Simulation summary

PtNiAl₂ (space group P2₁), +1.6% (010) biaxial strain
functional: DFT (PBEsol)
lattice parameter a: 4.802 Å
b: 4.702 Å
lattice constant c: 4.807 Å
ρ_calc: 9.416 g/cc
average nearest-neighbour interatomic distance: 2.473 Å
d_min(Pt–first shell): 2.503 Å

Heusler YCu₂In
functional: DFT (PBE)
density of states within about 0.2 eV of the Fermi energy: 0.351 states/eV per atom
average Fermi velocity: 6.852 10⁵ m/s
polycrystalline shear modulus in the Voigt-Reuss-Hill approximation: 36.61 GPa
Young's modulus (Voigt–Reuss–Hill average): 95.94 GPa
C11: 121.8 GPa
C12: 65.62 GPa

Ta2Si (space group P-3m1)
functional: MACE-MPA-0 (machine-learned potential)
average volume per atom: 17 Å³ per atom

HfTi₂O₆ (space group P3̄m1)
functional: DFT (PBEsol)
average volume per atom: 10 Å³ per atom

CuCd₄Sb₃ (space group P6̄m2), external pressure of 1 GPa
functional: revPBE+D3
theoretical energy band gap: 0.0 eV

InGaP2 (space group P3m1), -1.6% uniaxial strain along [0001]
functional: PET-OMat-S+D3(BJ) (machine-learned potential)
ΔE vs. the undeformed cell: 2.456 meV per atom
σ (uniaxial, tension positive): -2.200 GPa

NiAl₂ (space group P3̄m1), uniaxially strained by -1.6% along [0001]
functional: DFT (PBEsol)
density of states within about 0.2 eV of the Fermi energy: 0.409 states/eV per atom
ΔE vs. the undeformed cell: 3.133 meV per atom
σ (uniaxial, tension positive): -4.519 GPa

Pb₂TiNbO₆ (space group P4/mmm), external pressure of 20 GPa
functional: r2SCAN meta-GGA
density of states within about 0.2 eV of the Fermi energy: 0.229 states/eV per atom

Ga₂NP (space group P3m1)
functional: MACE-MPA-0 (machine-learned potential)
minimum optical phonon frequency ω_min at the Γ point (imaginary modes negative): 89.59 1/cm

hcp ruthenium metal (space group P6₃/mmc), external pressure of 2 GPa
functional: WC
minimum optical phonon frequency ω_min at the Γ point (imaginary modes negative): 198.2 1/cm

CrTiCN (space group Cm), -2.4% (001) biaxial strain
functional: DFT-LDA
density of states within about 0.4 eV of the Fermi energy: 0.631 states/eV per atom
maximum local spin moment: 1.010 μ_B

Mo₉PtNiCu (space group P4mm)
functional: DFT (PBEsol)
average volume per atom: 15 Å³ per atom

Li₂ZnSnS₄ (space group I4̄)
functional: MACE-MPA-0 (machine-learned potential)
C44: 31.23 GPa
isotropic Poisson ratio (VRH): 0.275
isotropic aggregate VP: 4.549 km/s
polycrystalline transverse sound velocity: 2.533 km/s
Debye temperature (elastic): 300.5 K

In₂AlP₃ (space group P3m1)
functional: GLLB-SC
electron effective mass: 0.13 m_e

Hf₂CN (space group P4/mmm), -1.6% (001) biaxial strain
functional: DFT (PBEsol)
strain along the (001) plane normal: 0.602 %

CuGaAsCl (space group I2₁2₁2₁)
functional: PBE+D3(BJ)
remark: doubtful: the gap is so narrow that the bands may be inverted
harmonic average of the effective mass of holes over crystal directions: 0.956 m_e

ordered Ge₀.₇₅Sn₀.₂₅ (space group P4̄m2), -1% (100) biaxial strain
functional: MACE-MPA-0 (machine-learned potential)
ΔE vs. the undeformed cell: 1.689 meV per atom
average in-plane stress (tensile positive): -1.052 GPa

In₂GaP₂As (space group I4̄m2)
functional: DFT (PBEsol)
C33: 99.40 GPa
C44: 43.96 GPa
isotropic Poisson ratio (VRH): 0.283
empirically predicted hardness HV: 5.170 GPa
isotropic aggregate VP: 4.779 km/s
polycrystalline transverse sound velocity: 2.631 km/s

B20 ruthenium monosilicide
functional: DFT-LDA
lattice parameter a: 4.672 Å
ρ_calc: 8.410 g/cc
average nearest-neighbour interatomic distance: 2.371 Å
experiment: a = 4.7 Å (cubic, T^4), density = 8.3 g/cm³ (cubic, T^4)

Re₂SeMoO₁₂ (space group P4mm)
functional: SevenNet-0 (machine-learned potential)
remark: without LO-TO splitting
highest optical phonon frequency at Γ: 1022 1/cm

Al2AsSb (space group R3m), +4.5% shear strain between [1-100] and [0001]
functional: DFT (PBE)
theoretical energy band gap: 0.5 eV

Heusler Co₂MnSi (space group Fm3̄m)
functional: MACE-MPA-0 (machine-learned potential)
E_f: -0.5 eV/atom
experiment: formation enthalpy = -169.6 kJ/mol, or -0.4394 eV/atom (powder, 298 K, high-temperature direct synthesis calorimetry)

CoPd₂NiAl₄ (space group I4mm)
functional: SevenNet-l3i5 (machine-learned potential)
C44: 54.18 GPa
isotropic Poisson ratio (VRH): 0.401
isotropic aggregate VP: 5.298 km/s
polycrystalline transverse sound velocity: 2.152 km/s
Debye temperature (elastic): 306.4 K

Hf2SiN4 (space group Cc)
functional: AM05
theoretical energy band gap: 2.2 eV

AlScHf2O7 (space group C2)
functional: MACE-MPA-0+D3(BJ) (machine-learned potential)
average volume per atom: 12 Å³ per atom

Pb₂TiSnO₆ (space group Pmm2), external pressure of 8 GPa
functional: HSEsol
theoretical minimum direct energy gap: 3.679 eV

K₄SrSe₂F₂ (space group P4/mmm)
functional: PET-MAD-S 1.6+D3(BJ) (machine-learned potential)
remark: without LO-TO splitting
highest optical phonon frequency at Γ: 292 1/cm

Ce2ZrO6 (space group P-3m1)
functional: DFT (PBE)
ρ_calc: 6.750 g/cc
average nearest-neighbour interatomic distance: 2.266 Å
lattice parameter a: 3.801 Å
lattice constant c: 9.193 Å
minimum nearest-neighbour distance for Zr: 2.157 Å

BaHfGe2Cl (space group Cc), -1.2% uniaxial strain along [100]
functional: r2SCAN meta-GGA
average volume per atom: 26 Å³ per atom

RuCo2NiSi4 (space group R-3m), -3.6% uniaxial strain along [11-20]
functional: MACE-MPA-0 (machine-learned potential)
average volume per atom: 11 Å³ per atom

CuGaSTe (space group C2)
functional: PET-MAD-S 1.6 (machine-learned potential)
average volume per atom: 23 Å³ per atom

GaAl₂As₃ (space group P3m1)
functional: DFT (PBEsol)
ρ_calc: 4.220 g/cc
average nearest-neighbour interatomic distance: 2.456 Å
lattice parameter a: 4.014 Å
lattice constant c: 9.825 Å
average As-site bond length (4 nearest neighbors): 2.458 Å